Simulation summary

[r2SCAN+U] LaCu3Cr4O12 [Im-3]: maximum local moment m_max = 2.22 Bohr magnetons, net magnetization = 0.00 T, energetic preference for ferromagnetism over the lowest-lying alternative ordering = -96 meV per magnetic atom [measured: ordered moment = 1.6 μB (for Cr, 5 K, neutron powder diffraction)]
[hybrid DFT (HSE06)] wolframite-type ScNbO4 [P2/c]: calculated band gap = 5.2 eV [measured: optical gap = 4.8 eV (from a fit with excitons, not a Tauc plot, at room temperature, by diffuse reflectance, on a powder)]
[DFT (r2SCAN)] Ga4Co5Fe [P4/mmm, tetragonal]: spectral width of the hyperbolic region = 0.00 eV, chroma = 2, L* = 77.3, CIELAB red–green component = -2, b* color value (+ yellow, − blue) = 1, lowest principal plasma energy = 2.29 eV
[DFT (r2SCAN)] beryllium telluride [F-43m, cubic]: highest principal lattice thermal conductivity (LTC) at room temperature from an r2SCAN phonon BTE calculation = 77.79 W/(m·K)
[DFT (r2SCAN)] HfGeS3 [Pnma, orthorhombic]: electronic dielectric constant = 7.20
[DFT (r2SCAN)] Ba2CuS3 [Immm]: average volume per atom = 27 Å³ per atom
[r2SCAN+rVV10] Be2MgTe3 [Cmc2_1, orthorhombic], (110) facet: specific surface energy = 0.5 J/m²
[DFT (r2SCAN)] Al3Zr2C4 [P6_3/mmc, hexagonal]: K0 = 201 GPa [measured: Al3Zr2C4 (P63mc): bulk modulus = 195 GPa (ceramic)]
[B3LYP] GaMg2CuS4 [I-42m, tetragonal]: calculated smallest direct gap = 3.17 eV, calculated band gap including spin-orbit coupling = 3.16 eV, crystallographic density Dx = 2.99 g/cc, E_compound − E_competing phases = 15 meV/atom
[r2SCAN+D4] ZrSeS [P3m1, trigonal]: G = 22 GPa, modulus of elasticity in tension = 54 GPa
[DFT (r2SCAN)] Nb6FeAl [Pm-3], (210) surface: electron work function = 4.1 eV
[ensemble Monte Carlo (on r2SCAN's valleys corrected by HSE06)] ZnMg4Se5 [R3m, rhombohedral]: electron mobility parallel to the electric field (Monte Carlo) = 380 cm²/Vs, average electron velocity over the first 50 nm at 100 kV/cm = 1.94 10⁷ cm/s